orthorhombic yttrium barium cuprate in Pmmm was studied in vdW-DF3-opt2, where its volume equals 13.2 Å³/atom. Experiment gives it a volume of 13.33 Å³/atom (diffraction).

trigonal rubidium iron molybdate in P-3m1 was studied in BEEF-vdW, where its volume equals 18.9 Å³/atom.

wurtz-stannite AgCd2GaS4 was studied in LDA, where its volume equals 22.0 Å³/atom. Measurements on it find a volume of 23.30 Å³/atom (293 K, diffraction).

Within vdW-DF3-opt2, rock-salt SnTe in Fm-3m is found to have a volume of 32.1 Å³/atom. Experimentally, it has a volume of 31.55 Å³/atom (diffraction).